Simulation summary

r2SCAN gives epsilon-lutetium sulfide a mean atomic volume of 23.7 Å3/atom.
r2SCAN gives IrPt6CuSi4 [P-42m] a mean atomic volume of 15.1 Å3/atom.
HSE06+D3 predicts that YBiO4 [P4212] has a mean atomic volume of 12.6 Å3/atom.
r2SCAN+rVV10 predicts that ZrW2N4 [Pnnm] has a mean atomic volume of 11.3 Å3/atom.
r2SCAN predicts that Zr3Au2N2 [P63/mmc] has a mean atomic volume of 15.6 Å3/atom.
r2SCAN predicts that Lu15RuW8O48 [P2] has a mean atomic volume of 11.9 Å3/atom.
r2SCANh gives GeAs (germanium arsenide) [C2/m] a mean atomic volume of 26.1 Å3/atom.
r2SCAN predicts that TcSb [P213] has a mean atomic volume of 18.1 Å3/atom.
r2SCAN predicts that YPt5Si [P4/mmm] has a mean atomic volume of 16.5 Å3/atom.
r2SCAN+rVV10 gives Ti16N17 [P-1] a mean atomic volume of 9.6 Å3/atom.
r2SCAN predicts that Gd4NiHf2O12 [P1] has a mean atomic volume of 12.7 Å3/atom.
r2SCAN+U gives CoGeTeO6 [Cm] a mean atomic volume of 10.4 Å3/atom.
r2SCAN gives ScZr3O4 [Pm-3m] a mean atomic volume of 11.7 Å3/atom.
optB86b-vdW predicts that CaCu2Te2 [R-3m] has a mean atomic volume of 23.9 Å3/atom.
r2SCAN+U predicts that orthorhombic Cr2Mo3O12 [Pbcn] has a mean atomic volume of 16.1 Å3/atom.
HSE06 gives cubic potassium tantalate a mean atomic volume of 12.7 Å3/atom. As measured, it has a volume of 12.69 Å³/atom (298 K, diffraction).